compound; symmetry; system; method; result; expt.
InPO4; Pnma, no. 62; under uniaxial strain of -1.2% in the [010] direction; r2SCAN; "unit-cell edge length a 8.957 Å; lattice constant b 6.844 Å; lattice constant c 4.840 Å; density ρ 4.697 g cm⁻³; average nearest-neighbor distance 1.621 Å; shortest In–neighbor distance in the first coordination shell 2.064 Å"; unstrained InPO4 (Cmcm): density 4.9 g/cm³
TiSi3C4; P3m1, no. 156; -; SevenNet-0 (machine-learned potential); cell volume per atom 11 A^3/atom; -
GaAlO3; Cm, no. 8; biaxial ε∥ = -3%, (010) plane; HSE06@PBE; calculated Eg 5.1 eV; GaAlO3 (alloy, R-3c): band gap 6.45 eV (film, XPS energy-loss onset)
WO3; Pm-3m, no. 221; biaxial ε∥ = -3%, (110) plane; PBE; "E(ε) − E(0) 37.56 meV per atom; average in-plane normal stress (+ tensile, − compressive) -14.63 GPa"; -